Simulation summary

## Ni2Pt3CoSi3 (space group P3m1)
PBE results
a: 3.456 Å
lattice constant c: 12.83 Å
mass per unit volume: 10.58 g/cm^3
mean nearest-neighbor separation: 2.391 Å

## Ni3Cu3Sn2 (space group R-3m), at 5 GPa
PBE results
a: 4.224 Å
lattice constant c: 20.72 Å
mass per unit volume: 9.399 g/cm^3
mean nearest-neighbor separation: 2.534 Å
minimum first-shell coordination distance d_min of Cu: 2.493 Å
d_max from Cu to its first coordination shell: 2.959 Å

## WMoCo6 (space group P-6m2), -2% uniaxial strain along [11-20]
PBE results
a: 5.102 Å
lattice constant c: 4.104 Å
mass per unit volume: 11.52 g/cm^3
mean nearest-neighbor separation: 2.463 Å
minimum first-shell coordination distance d_min of Co: 2.430 Å
d_max from Co to its first coordination shell: 2.632 Å

## Mo2W2SeTe7 (space group Pm), under uniaxial strain of -1% in the [010] direction
rev-vdW-DF2 results
a: 6.082 Å
lattice constant b: 3.473 Å
lattice constant c: 14.03 Å
mass per unit volume: 8.583 g/cm^3
mean nearest-neighbor separation: 2.684 Å
minimum first-shell coordination distance d_min of Mo: 2.566 Å

## Sn2CSe6 (space group C222), pressure: 1.5 GPa
PBEsol results
a: 6.108 Å
lattice constant b: 12.80 Å
lattice constant c: 7.163 Å
mass per unit volume: 4.289 g/cm^3
mean nearest-neighbor separation: 2.231 Å
minimum first-shell coordination distance d_min of Se: 1.976 Å

## Co2Ir (space group P-3m1), pressure: 10 GPa
PBEsol results
remark: not the ground state
a: 2.569 Å
lattice constant c: 6.051 Å
mass per unit volume: 14.89 g/cm^3
mean nearest-neighbor separation: 2.443 Å
minimum first-shell coordination distance d_min of Ir: 2.566 Å
d_max from Ir to its first coordination shell: 2.569 Å

## NiCoHfSi2 (space group I-4m2), +2.4% (110) biaxial strain
PBEsol results
a: 3.709 Å
lattice constant c: 9.885 Å
mass per unit volume: 8.612 g/cm^3
mean nearest-neighbor separation: 2.375 Å
minimum first-shell coordination distance d_min of Si: 2.263 Å
d_max from Si to its first coordination shell: 2.347 Å

## ε-Cu3Sn (space group Pmmn)
PBEsol results
a: 4.264 Å
lattice constant b: 5.443 Å
lattice constant c: 4.776 Å
mass per unit volume: 9.269 g/cm^3
mean nearest-neighbor separation: 2.598 Å
minimum first-shell coordination distance d_min of Sn: 2.694 Å
experimental value: a = 4.32, b = 5.49, c = 4.74 Å (diffraction, on the paper's own axes), density 8.9 g/cm³ (orthorhombic Cu3Ti type)